DFT results

| formula | symmetry | system | experiment | theory | remark | computed lowest direct bandgap [eV] |
|---|---|---|---|---|---|---|
| ordered Mg0.5Hg0.5S | No. 115 | -2% biaxial strain in the (001) plane | - | PBE+D3 | - | 1.333 |
| antifluorite lithium selenide | - | -1% biaxial strain in the (111) plane | - | GW (G₀W₀@PBE) | - | 5.135 |
| zincblende aluminum arsenide | - | -0.8% biaxial strain in the (111) plane | unstrained AlAs (F-43m): smallest direct gap 3.0 eV (298 K) | GGA-PBE | - | 2.001 |
| zinc-blende InP | F-43m | +2.4% uniaxial strain along [110] | unstrained InP (F-43m): band gap 1.34 eV (298 K) | HSE06@PBE | - | 1.192 |
| wurtzite boron phosphide | - | -3.6% biaxial strain in the (11-20) plane | BP (F-43m): smallest direct gap 4.25 eV (film, photo- and electroreflectance) | HSE06 | doubtful: the step to a band edge, which was taken from another method's bands, may not hold here | 3.057 |
| half-Heusler hafnium nickel tin | No. 216 | +3.6% biaxial strain in the (001) plane, other dimensions held | - | HSE06 | - | 1.319 |
| anatase titanium dioxide | No. 141 | -1% biaxial strain in the (001) plane | unstrained TiO2 (anatase, I41/amd): smallest direct gap 3.5 eV | GW (G₀W₀@PBE) | - | 4.048 |
| wurtzite BeSe | P63mc | - | BeSe (zincblende, F-43m): smallest direct gap 5.5 eV (direct gap at zone centre) | LDA (VWN) | - | 3.985 |
| defect chalcopyrite CdGa2S4 | I-4 | - | smallest direct gap 3.25 eV (thiogallate, 300 K, forbidden transition, optical) | HSE06@PBE | - | 3.276 |
| rhombohedral barium titanate | - | +3% uniaxial strain along [0001] | unstrained BaTiO3 (P4mm): smallest direct gap 3.05 eV (298 K, optical absorption) | GW (G₀W₀@PBE) | - | 4.406 |
| AlBP2 | P-4m2 | at 10 GPa | - | GW (G₀W₀@PBE) | - | 1.294 |
| rutile-type silica | - | +2% uniaxial strain along [100], other dimensions held | unstrained SiO2 (P42/mnm): optical gap 8.75 eV (single crystal, 290 K, optical absorption threshold) | B3LYP | - | 7.676 |
| ScInAlN3 | No. 156 | +3% uniaxial strain along [0001] | - | HSE03 | - | 3.070 |
| ordered ZnS0.5Se0.5 | No. 115 | +1.5% biaxial strain in the (001) plane | - | GW (G₀W₀@PBE) | - | 2.600 |
| rocksalt cesium fluoride | No. 225 | at 2 GPa | - | HSE06@PBE | - | 7.619 |
| HgGa2Te4 (mercury gallium telluride) | No. 82 | on the lattice of HgIn2Te4 | - | HSE06@PBE | - | 1.228 |
| YBi2O4I | No. 123 | - | - | HSE06@PBE | - | 2.856 |
| ordered AlP0.5As0.5 | No. 115 | +4.5% biaxial strain in the (001) plane | - | GW (G₀W₀@PBEsol) | - | 1.560 |
| B1 sodium bromide | - | - | band gap 7.5 eV (NaCl structure) | HSE06@PBE | - | 5.312 |
| MgGa2GeN4 | No. 82 | - | - | HSE06@PBE | - | 3.268 |
| CaBGeH | No. 156 | - | - | LDA | - | 1.688 |
| cubic SrF2 | Fm-3m | -2.4% biaxial strain in the (001) plane | - | GW (G₀W₀@PBE) | - | 10.35 |
| ZB gallium arsenide | - | -0.5% uniaxial strain along [110] | unstrained GaAs (zincblende, F-43m): band gap 1.43 eV | GW (G₀W₀@PBEsol) | - | 1.300 |
| Ga2AlP2As | P3m1 | - | - | GGA-PBEsol | - | 1.419 |